Q: What does r2SCAN with independent particles and HSE06's gap, at 589 nm give for ThGeO4 (space group I41/a)?
A: The 589 nm refractive index is 1.97.
Experiment gives ThGeO4 (I41/amd) a refractive index of 1.954 (at 589 nm, along c, polarizing microscope).

Q: What does r2SCAN with independent particles and HSE06's gap, at 589 nm give for RuOs3Si4 (space group R3) (gap: HSE06, wavelength: 589, thickness: 500)?
A: The 589 nm refractive index is 4.62 and the Δn at 589 nm is 0.020.

Q: What does r2SCAN with independent particles and HSE06's gap, at 589 nm give for BSeBr (space group Pnma) (gap: HSE06, wavelength: 589, thickness: 500)?
A: The 589 nm refractive index is 2.16 and the Δn at 589 nm is 0.764.